Simulation summary

| Formula | Symmetry | System | Functional | Remark | Result | lab value |
|---|---|---|---|---|---|---|
| rhombohedral WS2 | - | - | GGA-PBE | - | calculated largest spacing between adjacent energy levels near the Fermi level 0.911 eV; calculated E_gap (HOMO-LUMO) 0.911 eV | optical gap 2.07 eV (3R) |
| BiSb3Se4Te2 | No. 6 | 2D form, 1-layer | DFT-LDA | - | ionization energy 5.62 eV | - |
| cubic RbCdF3 | Pm-3m | Sr substituting for Rb, 1 in 8 | r²SCAN | doubtful | substitutional energy -0.48 eV | - |
| RuCuAl2 | No. 123 | (110) surface plane, thickness t = 8.5 Å | GGA-PBE | doubtful | total density of states (TDOS) at EF 0.349 states/eV per atom | - |
| tetragonal γ-LiAlO2 | - | (001) surface plane, thickness t = 7.8 Å | HSE06@PBE | - | ionization energy 7.63 eV | - |
| Ga3AlSb4 | Pm | In substituting for Al (site 1 of 2), 1 in 4 | mBJ | - | calculated largest spacing between adjacent energy levels near the Fermi level 0.552 eV; calculated E_gap (HOMO-LUMO) 0.552 eV | - |
| Al6PAs5 | No. 156 | Be dopant on an Al site (site 5 of 6), 1/18 substitution | GGA-PBEsol | - | calculated largest spacing between adjacent energy levels near the Fermi level 1.082 eV; calculated E_gap (HOMO-LUMO) 0.000 eV | - |
| W2MoSi6 | No. 21 | (001) surface plane, thickness t = 6.6 Å | r2SCAN+D3(BJ) | - | vacuum work function 4.17 eV | - |
| MnCo | No. 187 | - | GGA-PBEsol | - | E_f -0.03 eV per atom | - |
| Al3P2As | No. 44 | (010) surface plane, thickness t = 11.7 Å | TPSS | doubtful: it includes the strain energy of another functional's geometry | surface formation energy 0.92 J/m^2 | - |
| CoNiB | No. 46 | - | GGA-PBE | - | volume per atom 8.7 Å^3/atom | - |
| SnGeSi2O8 | No. 71 | - | r²SCAN | doubtful: two programs disagree under PBEsol | isotropic Poisson ratio (VRH) 0.258; polycrystalline longitudinal sound velocity 9.168 km/s | - |
| bcc K | - | (111) surface plane, thickness t = 12.0 Å | SevenNet-l3i5 (machine-learned potential) | - | surface formation energy 0.00 J/m^2 | K (Im-3m): mean surface energy 0.12 J/m² |
| Cd6Te5Se | No. 157 | (10-10) surface plane, thickness t = 13.9 Å | SCAN | doubtful: it includes the strain energy of another functional's geometry | surface formation energy 0.24 J/m^2 | - |
| In5P3As2 | R3m | (11-20) surface, 6.3 Å film | GGA-PBEsol | - | calculated bandgap energy 0.47 eV | In5P3As2 (alloy, F-43m): band gap 0.93 eV (film, 4 K, photoluminescence) |
| CsCl | - | (110)-oriented film, thickness ≈ 14 Å, I substituted for the outermost Cl | r2SCAN+D4 | - | E_vac − E_CBM 1.47 eV | - |
| h-MgO | P63/mmc | (10-10) surface, 12.2 Å film | GGA-PBE | - | E_vac − E_CBM 2.21 eV | MgO (Fm-3m): electron affinity 1.2 eV |
| HgZn3S4 | No. 115 | Sb dopant on a Hg site, 1 in every 4, with +1.2% equibiaxial strain parallel to (001) in the ordered crystal's frame | GGA-PBEsol | doubtful: the moment doesn't fit the electron count, so bands are partly filled on this k-mesh | net μ_spin per cell 0.773 μ_B; highest spin moment of any atom 0.138 μ_B | - |
| Fe | No. 227 | (001) surface plane, thickness t = 4.4 Å | PET-OMat-S (machine-learned potential) | - | surface formation energy 2.57 J/m^2 | Fe (α (bcc), Im-3m): mean surface energy 2.2 J/m² |
| HfZrTi4N6 | No. 2 | neutral O interstitial, 24-atom supercell | r²SCAN | - | DOS near EF (about ±0.4 eV) 0.350 states/eV per atom | - |
| GeSb2Se4 | R3m | sheet, 1 layer | HSE | doubtful | ionization energy 5.94 eV | - |
| ZrGeTe4 | No. 36 | (110) surface plane, thickness t = 7.7 Å | DFT-LDA | doubtful: it includes the strain energy of another functional's geometry | surface formation energy 0.67 J/m^2 | - |
| L10 MnGa | P4/mmm | (101) surface, 8.7 Å film | GGA-PBE | - | mean NN distance 2.636 Å; film thickness measured between the outermost atomic centers 6.957 Å; minimum interatomic distance 2.634 Å | - |
| NaS | No. 63 | Ca dopant on a Na site (site 2 of 2), doped with 6.25% calcium and biaxially strained by +1.5% in the (11-20) plane | GGA-PBEsol | - | a-axis lattice constant 4.398 Å; lattice parameter b 7.834 Å; lattice constant c 10.19 Å; average bond length at the dopant site (6 nearest neighbors) 2.761 Å; relative change in volume per atom -0.436 % | - |